Computed values

1. N3 Sr3 V1 (No. 63): PBEsol volume per atom 18.3 Å³/atom
2. Mg1 O3 Sn2 (No. 12), biaxial ε∥ = -3%, (001) plane: HSE06+D3 volume per atom 15.8 Å³/atom
3. Nb1 O8 Ru3 (No. 12), pressure: 20 GPa: AM05 volume per atom 9.9 Å³/atom
4. Ba1 Ni1 P4 Pd1 (No. 119), ε_[100] = -0.5%, uniaxial: HSE06 volume per atom 18.5 Å³/atom
5. A15 Zr3Au (No. 223), biaxial ε∥ = -1%, (110) plane: PBEsol volume per atom 20.0 Å³/atom [experiment: unstrained Zr3Au (Pm-3n): volume 20.64 Å³/atom (diffraction)]
6. Cu2MnSbS4 (Fmm2), spins parallel: BEEF-vdW volume per atom 21.5 Å³/atom
7. Ag1 Hf4 Pt3 (No. 6): PBEsol volume per atom 18.6 Å³/atom
8. Se8 Ta1 Ti3 (No. 164): r2SCAN+rVV10 volume per atom 22.1 Å³/atom
9. P2 Pb1 Pd7 (No. 139), biaxial ε∥ = -1.2%, (001) plane: PBEsol volume per atom 15.3 Å³/atom
10. ordered Ga0.5In0.5P0.5As0.5 (No. 119): PBEsol volume per atom 24.0 Å³/atom
11. CsNaHgBi (R3m): r2SCAN (remark: doubtful) volume per atom 41.3 Å³/atom
12. Mg4Ta2O9 (P-3c1), P-3c1 order with 17% unlike pairs: PBEsol volume per atom 11.5 Å³/atom [experiment: Mg4Ta2O9 (P-3c1): volume 10.82 Å³/atom (diffraction)]
13. ordered Hf0.25Zr0.25Ti0.5N (No. 160): MACE-MPA-0 (machine-learned potential) volume per atom 10.8 Å³/atom
14. Ca4 O10 Ti3 (No. 139), pressure: 10 GPa: HSE06 volume per atom 11.2 Å³/atom
15. NbTe4 (P4/mcc), -0.75% biaxial strain in the (100) plane: N12 volume per atom 28.0 Å³/atom [experiment: unstrained NbTe4 (P4/mcc): volume 27.67 Å³/atom (diffraction)]
16. ordered ZnSe0.125Te0.875 (No. 42): MACE-MPA-0 (machine-learned potential) volume per atom 29.0 Å³/atom
17. trimanganese silicide (Mn3Si) (No. 225), biaxial ε∥ = +1%, (001) plane: PBEsol (remark: doubtful) volume per atom 10.9 Å³/atom [experiment: unstrained Mn3Si (Fm-3m): volume 11.67 Å³/atom (diffraction)]
18. Al1 Co1 Nb1 Pt1 (No. 216): BLYP volume per atom 15.5 Å³/atom
19. ordered Zr0.5Ti1.5CoSi (No. 6): PET-OMat-S (machine-learned potential) volume per atom 15.2 Å³/atom
20. ordered SnSSe0.5Te0.5 (No. 8): r2SCAN+rVV10 volume per atom 26.4 Å³/atom
21. Br2 Cl4 Hf3 (No. 156), biaxial ε∥ = -0.75%, (0001) plane: PET-OMat-S+D3(BJ) (machine-learned potential) volume per atom 21.9 Å³/atom
22. Bi1 In2 S1 (No. 123): HISS volume per atom 26.2 Å³/atom
23. Ca4 Cu3 Zn1 (No. 25): PBEsol volume per atom 23.5 Å³/atom
24. Al3 As1 P2 (No. 12), C2/m configuration: PET-MAD-S 1.6 (machine-learned potential) volume per atom 16.9 Å³/atom
25. In1 Sc2 Se1 (No. 166): r2SCAN volume per atom 22.5 Å³/atom
26. C2 La2 Mg1 (No. 139): PBEsol volume per atom 20.6 Å³/atom
27. carborundum (SiC) (No. 164): GFN1-xTB (tight binding) volume per atom 11.5 Å³/atom [experiment: SiC (R3m): volume 10.35 Å³/atom (diffraction)]
28. Mg1 O6 Pb1 V1 Zn1 (No. 146): PBEsol volume per atom 11.4 Å³/atom
29. Cu1 Po2 Rb2 (No. 72), biaxial ε∥ = +0.5%, (001) plane: PET-MAD-S 1.6 (machine-learned potential) volume per atom 39.9 Å³/atom
30. S7 Sn2 Zn5 (No. 160): HISS volume per atom 22.5 Å³/atom
31. Mg1 Pb1 S2 (No. 156), pressure: 2 GPa: PET-MAD-S 1.6 (machine-learned potential) volume per atom 27.0 Å³/atom
32. Au1 Cu1 Sn6 (No. 148): SevenNet-0 (machine-learned potential) volume per atom 25.0 Å³/atom